Computed values

Crystal	Space group	System	Method	Remark	Result	observed
BaSn₂	P6₃/mmc, hexagonal	-	HSEsol+SOC	-	volume per atom 34.6 Å³ per atom	BaSn2 (P-3m1): volume = 34.65 Å³/atom (293 K, diffraction)
Zr₃S₃SeTe₂	Cm, monoclinic	-	HSE06+D3(BJ)	-	calculated smallest valence-to-conduction band gap at the same k-point 0.988 eV	-
NiGa₂S₄	C2/m, monoclinic	-	HSE06	doubtful: it includes the strain energy of another functional's geometry	heat of formation -0.82 eV per atom	-
Y2AgF8	C2/m	on the lattice of La2AgF8	HSE06	-	lowest Γ-point phonon frequency excluding acoustic modes (imaginary reported as negative) 35.38 cm⁻¹	-
Na₂MgSnSe₄	I-4, tetragonal	under an applied pressure of 0.5 GPa	PBEsol	-	volume per atom 27.7 Å³ per atom	-
CaMgSe2	R-3m	-	LDA	-	harmonic mean of the directional hole effective masses 0.376 m_e	-
InAlPSb	Pmm2, orthorhombic	-	HSE03	-	calculated Eg 0.71 eV	-
MgPd₃Ag₂	P-3m1, trigonal	-	MS0	-	volume per atom 15.6 Å³ per atom	-